Calculated properties

[MACE-MPA-0+D3(BJ) (machine-learned potential)] HfSSe (space group P2/m), +3% biaxial strain in the (100) plane (remark: without LO-TO splitting): highest phonon wavenumber at q = 0 (without LO–TO splitting) = 294 cm⁻¹
[PBE] Ge3Sb4 (space group Fd-3m) (remark: without LO-TO splitting): highest phonon wavenumber at q = 0 (without LO–TO splitting) = 175 cm⁻¹
[PET-OMAD-S (machine-learned potential)] 2H-CuInO2 (remark: without LO-TO splitting): highest phonon wavenumber at q = 0 (without LO–TO splitting) = 706 cm⁻¹; vs measured: CuInO2 (3-layer polytype, R-3m): highest zone-centre phonon = 678 cm⁻¹ (powder, Raman)
[PBE] macedonite (PbTiO3), (001) biaxial strain, ε = -1.6% (remark: doubtful: it relaxed to a cell whose proportions differ from the given one's by over 8%; without LO-TO splitting): highest phonon wavenumber at q = 0 (without LO–TO splitting) = 759 cm⁻¹; vs measured: unstrained PbTiO3 (tetragonal, P4mm): highest zone-centre phonon = 794 cm⁻¹ (single crystal, A1(LO3) mode, Raman)
[r²SCAN] rocksalt AgCl (space group Fm-3m), (111) biaxial strain, ε = +1.6% (remark: without LO-TO splitting): highest phonon wavenumber at q = 0 (without LO–TO splitting) = 122 cm⁻¹; vs measured: unstrained AgCl (Fm-3m): highest zone-centre phonon = 105 cm⁻¹ (290 K, far-infrared reflection)
[GFN1-xTB (tight binding)] Sn4Ge5C (space group R3m) (remark: without LO-TO splitting): highest phonon wavenumber at q = 0 (without LO–TO splitting) = 583 cm⁻¹
[PBE+U] K2LiFeF6 (space group P-3m1) (remark: without LO-TO splitting): highest phonon wavenumber at q = 0 (without LO–TO splitting) = 616 cm⁻¹
[PBE+D3(BJ)] TaSSe (space group P-6m2) (remark: without LO-TO splitting): highest phonon wavenumber at q = 0 (without LO–TO splitting) = 387 cm⁻¹
[PBEsol] inverse Heusler Mn2CoAl, (001) biaxial strain, ε = +1.6% (remark: doubtful; without LO-TO splitting): highest phonon wavenumber at q = 0 (without LO–TO splitting) = 374 cm⁻¹
[SevenNet-l3i5 (machine-learned potential)] Hg2CdSeTe2 (space group I-4m2) (remark: without LO-TO splitting): highest phonon wavenumber at q = 0 (without LO–TO splitting) = 144 cm⁻¹
[SevenNet-0 (machine-learned potential)] SnGe3Si2N8 (space group Pm) (remark: without LO-TO splitting): highest phonon wavenumber at q = 0 (without LO–TO splitting) = 955 cm⁻¹
[MACE-MPA-0+D3(BJ) (machine-learned potential)] β-GaAlO3 (space group C2/m), +3.6% biaxial strain in the (010) plane (remark: without LO-TO splitting): highest phonon wavenumber at q = 0 (without LO–TO splitting) = 727 cm⁻¹